Simulation summary

Formula & Symmetry & System & Functional & Remark & Result & observed \\
\hline
Sr2CaO3 & Fddd & Sb substituting for Ca, 1 in 4 & HSE06 & - & computed widest gap near the Fermi level 3.729 eV; computed gap between filled and empty levels 0.000 eV & - \\
TeS & P1 & - & PBEsol & - & computed widest gap near the Fermi level 0.599 eV; computed gap between filled and empty levels 0.599 eV & - \\
rhombohedral Bi2Se3 & R-3m & - & GW (G0W0@r2SCAN) & - & computed widest gap near the Fermi level 0.691 eV; computed gap between filled and empty levels 0.691 eV & band gap = 0.27 eV (tetradymite, 298 K) \\
ordered Ga$_{0.375}$Al$_{0.625}$P$_{0.625}$As$_{0.375}$ & Cm & - & r²SCAN & - & computed widest gap near the Fermi level 1.726 eV; computed gap between filled and empty levels 1.726 eV & - \\
zircon-type VScO$_4$ & - & substitutional Pt on the Sc site ($\mathrm{Pt_{Sc}}$), site fraction 1/6 & PBEsol & - & computed widest gap near the Fermi level 0.561 eV; computed gap between filled and empty levels 0.561 eV & undoped VScO4 (I41/amd): optical gap = 3.49 eV (77 K, lowest band of the luminescence excitation spectrum) \\
Mn$_6$Ca$_3$S$_2$I$_{16}$ & C2/m & pair in the close arrangement & HSE06 & - & computed widest gap near the Fermi level 1.507 eV; computed gap between filled and empty levels 1.113 eV; net spin moment of the cell 28 μB; largest spin moment on one atom 4.548 μB & - \\
Ba2BiTaO6 & R-3 & Sr substituting for Ba, 1 in 8 & TM & - & computed widest gap near the Fermi level 2.688 eV; computed gap between filled and empty levels 2.688 eV & Ba2BiTaO6 (R-3): band gap = 3.2 eV (film, 40 nm, optical absorption) \\
ordered CdSe$_{0.6}$Te$_{0.4}$ & I-4m2 & - & r²SCAN & - & computed widest gap near the Fermi level 0.918 eV; computed gap between filled and empty levels 0.918 eV & CdSe0.6Te0.4 (hexagonal, P63mc): band gap = 1.55 eV (film, optical absorption) \\
MoNbS$_3$Se & - & substitutional Br on the Se site ($\mathrm{Br_{Se}}$) in a sheet, site fraction 1/6 & r²SCAN & - & computed widest gap near the Fermi level 1.094 eV; computed gap between filled and empty levels 0.000 eV & - \\
In2GaAl3As6 & P1 & - & MN12-SX & - & computed widest gap near the Fermi level 1.388 eV; computed gap between filled and empty levels 1.388 eV & - \\
Ga$_6$InSb$_7$ & P1 & neutral interstitial Sb ($\mathrm{Sb_{i}}$), 28 atoms/cell & TASK & - & computed widest gap near the Fermi level 0.564 eV; computed gap between filled and empty levels 0.000 eV & - \\
VSbO$_5$ & C2/c & neutral vanadium monovacancy ($\mathrm{v_{V}}$), 28 atoms/cell & N12 & - & computed widest gap near the Fermi level 0.981 eV; computed gap between filled and empty levels 0.981 eV & - \\
ordered RbNa$_{0.5}$Li$_{0.5}$Te & P-4m2 & - & HSE06 & - & computed widest gap near the Fermi level 2.913 eV; computed gap between filled and empty levels 2.913 eV & - \\
InAlB2P4 & Pmm2 & neutral Al-on-P antisite (site 2 of 3), 32-atom cell & HISS & - & computed widest gap near the Fermi level 1.113 eV; computed gap between filled and empty levels 1.113 eV & - \\
Tl$_9$GdTe$_6$ & I4/m & - & HSE06+SOC & doubtful & computed widest gap near the Fermi level 0.518 eV; computed gap between filled and empty levels 0.518 eV & - \\
AuKRbP & Amm2 & - & PBEsol & - & computed widest gap near the Fermi level 0.768 eV; computed gap between filled and empty levels 0.768 eV & - \\
LaBiAl2O6 & R3 & Ti substituting for Bi, 1 in 4 & r²SCAN & doubtful: the run may have ended in a false, metastable or unconverged electronic or spin state & computed widest gap near the Fermi level 2.557 eV; computed gap between filled and empty levels 0.000 eV & - \\
galena (PbS) & Fm-3m & substitutional Nb on the Pb site ($\mathrm{Nb_{Pb}}$), site fraction 1/16 & optB88-vdW & - & computed widest gap near the Fermi level 0.622 eV; computed gap between filled and empty levels 0.000 eV & undoped PbS (galena, Fm-3m): band gap = 0.4 eV \\
stannite-type HgCu$_2$GeS$_4$ & - & substitutional Pt on the Cu site ($\mathrm{Pt_{Cu}}$), 10% Pt-doped & r2SCAN+D3(BJ) & - & computed widest gap near the Fermi level 0.272 eV; computed gap between filled and empty levels 0.000 eV & undoped HgCu2GeS4 (high-temperature orthorhombic, Pmn21): band gap = 1.6 eV \\
Ti$_3$Pb$_2$SrO$_9$ & Pm & neutral Ti monovacancy ($\mathrm{V_{Ti}}$) (site 2 of 3), 30 atoms/cell & r2SCAN50 & - & computed widest gap near the Fermi level 4.980 eV; computed gap between filled and empty levels 4.980 eV & - \\
Zn$_2$CdMg$_3$Se$_6$ & Cm & substitutional Cl on the Se site ($\mathrm{Cl_{Se}}$) (site 2 of 6), site fraction 1/18 & HSE06+SOC & doubtful: the cells may be in different spin or electronic states, so their differences needn't come from the stated change & computed widest gap near the Fermi level 1.971 eV & - \\
CaCl$_2$ & Pbcn & - & r2SCANh & - & computed widest gap near the Fermi level 7.051 eV; computed gap between filled and empty levels 7.051 eV & CaCl2 (Pnnm): band gap = 10.5 eV (single crystal, XPS and quantum yield) \\
ordered Hf$_{0.5}$Zr$_{0.25}$Ti$_{0.25}$O$_2$ & P-42m & - & r²SCAN & - & computed widest gap near the Fermi level 3.896 eV; computed gap between filled and empty levels 3.896 eV & - \\
SnSr$_2$O$_4$ & Cmce & substitutional Sc on the Sn site ($\mathrm{Sc_{Sn}}$), 25% Sc-doped & HISS & - & computed widest gap near the Fermi level 4.760 eV; computed gap between filled and empty levels 1.098 eV; net spin moment of the cell 1 μB; largest spin moment on one atom 0.448 μB & undoped SnSr2O4 (Cmce): optical gap = 4.6 eV (roughly, at an unstated temperature, by optical absorption) \\
InHS & P-1 & Cl substituting for S, 1 in 8 & HSE06+D3(BJ) & - & computed widest gap near the Fermi level 1.728 eV; computed gap between filled and empty levels 0.000 eV & - \\
ordered Mg$_{0.25}$Cd$_{0.25}$Zn$_{0.5}$O & P2/m & substitutional Ag on the Cd site ($\mathrm{Ag_{Cd}}$), site fraction 1/4 & r2SCAN+D4 & doubtful: the moment doesn't fit the electron count, so bands are partly filled on this k-mesh & computed widest gap near the Fermi level 0.585 eV; computed gap between filled and empty levels 0.000 eV & - \\
TaCu$_2$LiSe$_4$ & P-42m & substitutional W on the Ta site ($\mathrm{W_{Ta}}$), site fraction 1/4 & r²SCAN & - & computed widest gap near the Fermi level 1.071 eV; computed gap between filled and empty levels 0.182 eV & - \\
LiNbO3-type ZnGeO$_3$ & - & substitutional As on the Ge site ($\mathrm{As_{Ge}}$), site fraction 1/8 & r²SCAN & - & computed widest gap near the Fermi level 1.392 eV; computed gap between filled and empty levels 0.000 eV & - \\
Zr$_3$SiO$_8$ & I-42m & - & PBE0 & - & computed widest gap near the Fermi level 6.464 eV; computed gap between filled and empty levels 6.464 eV & - \\
ordered Mg$_{0.25}$Zn$_{0.75}$S & P-43m & substitutional Cl on the S site ($\mathrm{Cl_{S}}$), site fraction 1/16 & HSE06 & - & computed widest gap near the Fermi level 3.375 eV; computed gap between filled and empty levels 0.000 eV & Mg0.25Zn0.75S (alloy, P63mc): band gap = 3.95 eV (film, 300 K, optical transmission) \\
NbNaS$_6$ & Cc & substitutional Te on the S site ($\mathrm{Te_{S}}$) (site 1 of 6), site fraction 1/24 & HSE06 & - & computed widest gap near the Fermi level 2.426 eV; computed gap between filled and empty levels 2.426 eV & - \\
AgKSiF$_6$ & P312 & substitutional Ca on the Ag site ($\mathrm{Ca_{Ag}}$), site fraction 1/6 & r²SCAN & - & computed widest gap near the Fermi level 3.559 eV; computed gap between filled and empty levels 0.000 eV & - \\